compound & space group & system & functional & remark & result & experiment \\
\hline
NbW$_2$S$_6$ & - & two-dimensional crystal, isotropic in-plane strain of +1% & GFN1-xTB (tight binding) & - & average DOS within approximately ±0.2 eV of the Fermi level 0.626 states/eV per atom; ΔE vs. the undeformed cell 1.996 meV atom⁻¹; average in-plane stress σ$_{2D}$ (+ tensile, − compressive) 1.050 N/m & - \\
WAg & Cmmm, No. 65 & - & PBEsol & - & average DOS within approximately ±0.2 eV of the Fermi level 0.689 states/eV per atom; mean magnitude of the group velocity on the Fermi surface 5.634 10⁵ m/s & - \\
ditantalum silicide (Ta$_2$Si) & I4/mcm, No. 140 & - & LAK & doubtful: it includes the strain energy of another functional's geometry & ΔH$_f$ -0.59 eV atom⁻¹ & formation enthalpy = -126 kJ/mol (298 K) \\
B2 RuGa & Pm-3m & - & SCAN & - & average DOS within approximately ±0.2 eV of the Fermi level 0.815 states/eV per atom; mean magnitude of the group velocity on the Fermi surface 5.180 10⁵ m/s & - \\
LiAuTe & Fddd, No. 70 & - & PBE & - & density 6.795 g/cm³; average nearest-neighbor distance 2.696 Å; length of lattice vector a 10.15 Å; b lattice parameter 10.78 Å; lattice parameter c 11.85 Å; mean bond length between the Te site and its 6 nearest neighbours 2.814 Å & - \\
ordered Sn$_{0.5}$Ge$_{0.5}$S & Pm, No. 6 & - & rVV10 & - & hole effective mass m$_h$* harmonically averaged over directions 0.529 m_e & - \\
Ti$_2$Nb$_3$N$_5$ & C2/m, No. 12 & - & PET-MAD-S 1.6 (machine-learned potential) & without LO-TO splitting & maximum zone-center phonon frequency (no LO-TO splitting) 588 cm^-1 & - \\
AgCoF$_4$ & P2$_1$3, No. 198 & - & r2SCAN & - & net magnetization 0.67 μB per atom & - \\
D022 TaAl3 & I4/mmm & - & PBE & - & softest optical mode frequency at q = 0 (negative if unstable) 154.9 cm^-1 & - \\
LiBiHf2O6 & I-42m & at 16 GPa & PBEsol & - & volume change -8.521 % & - \\
CdPbSi$_2$O$_7$ & C2, No. 5 & - & GW (G₀W₀@PBEsol) & - & calculated band gap E$_g$ 2.30 eV & - \\
ScInTe2H2 & Pmm2 & - & LDA & - & atomic volume 18.5 Å^3/atom & - \\
tetragonal perovskite barium metatitanate & - & +1% biaxial (100) strain at constant perpendicular cell length & WC & - & calculated band gap E$_g$ 1.74 eV & unstrained BaTiO3 (tetragonal, P4mm): band gap = 3.2 eV \\
ordered Ga$_{0.5}$Al$_{0.5}$N & Cm, No. 8 & (100) in-plane biaxial strain of +2% & PET-OMat-S (machine-learned potential) & - & ΔE vs. the undeformed cell 9.887 meV atom⁻¹; average of the two in-plane principal stresses (tension taken as positive) 6.894 GPa & - \\
B20 MnSi & P213 & -1.5% biaxial strain in the (001) plane & PET-OMat-S (machine-learned potential) & - & atomic volume 11.3 Å^3/atom & unstrained MnSi (P213): volume = 11.84 Å³/atom (diffraction) \\
YSc$_2$In$_2$N$_5$ & Immm, No. 71 & (001) in-plane biaxial strain of +1.6% & PBE & - & length of lattice vector a 3.354 Å; b lattice parameter 4.783 Å; lattice parameter c 16.34 Å; density 6.063 g/cm³; average nearest-neighbor distance 2.309 Å; min. N–1NN distance 2.247 Å & - \\